Computed values

cubic AgBr6Cs2P in Fm-3m | MGGAC | hole mass (harmonic mean over directions): 0.392 m_e
Be3Zn3S5Se in P3m1, -1% biaxial strain in the (0001) plane | PBEsol | lowest optical phonon at the zone centre (negative if imaginary): 45.96 cm⁻¹ | mean electronic relative permittivity: 5.942 | long-wavelength refractive index (mean over directions): 2.438 | birefringence (extraordinary less ordinary index): 0.053
Mn2OSe in P3m1, at 1 GPa | r2SCAN+SOC | magnetic moment: 2.49 μB/atom
triclinic BrINiSe6 in P1 | vdW-DF (remark: doubtful) | hole mass (harmonic mean over directions): 1.758 m_e
hexagonal titanium monotelluride in P-6m2 | revTPSS | formation energy: -0.74 eV/atom
tungstenite (tungsten disulfide) in P6_3/mmc, +2.25% shear strain between [11-20] and [0001] | r2SCAN+D3(BJ) | computed smallest direct gap: 1.898 eV [experiment: WS2 (P63/mmc): smallest direct gap 1.97 eV (roughly, as the A exciton's energy, at an unstated temperature, by spectroscopic ellipsometry, on exfoliated multilayer flakes)]
tetragonal AgAlSnTe4 in I-4 | r²SCAN | hole mass (harmonic mean over directions): 0.270 m_e
orthorhombic MoNiSi in Imma | r²SCAN | resistivity at 300 K: 44.5 μΩ cm